Experimentally, CuCa2O3 (Immm) has a band gap of 1.7 eV (electron spectroscopy). r2SCAN+D4 predicts that CuCa2O3 [Immm] has a calculated energy gap of 1.14 eV.